DFT results

| formula | space group | system | experiment | functional | result |
|---|---|---|---|---|---|
| ZrHf5C2N4 | P-3m1 | neutral point defect V_Hf (site 2 of 3), 36-atom simulation cell | - | rev-vdW-DF2 | D(E) averaged from about 0.4 eV below to about 0.4 eV above EF 0.230 states/eV per atom |
| Lu2Si2O7 | C2/m | Sn substituting for Si, 1 in 6 | undoped Lu2Si2O7 (C2/m): optical gap 7.15 eV (10 K, exciton peak in synchrotron VUV luminescence excitation) | MS0 | calculated width of the largest electronic gap close to EF 4.715 eV; calculated energy gap between occupied and unoccupied states 4.715 eV |
| Ga2Pt2Ba | - | (100) film, ~9 Å thick, outermost Ga replaced by In | - | DFT-PBEsol | vacuum work function 3.42 eV |
| AgPd4La2Si3 | P-4m2 | point defect Au_Pd (site 2 of 3), 1/16 substitution | - | r2SCAN+SOC | D(E) averaged from about 0.4 eV below to about 0.4 eV above EF 0.516 states/eV per atom |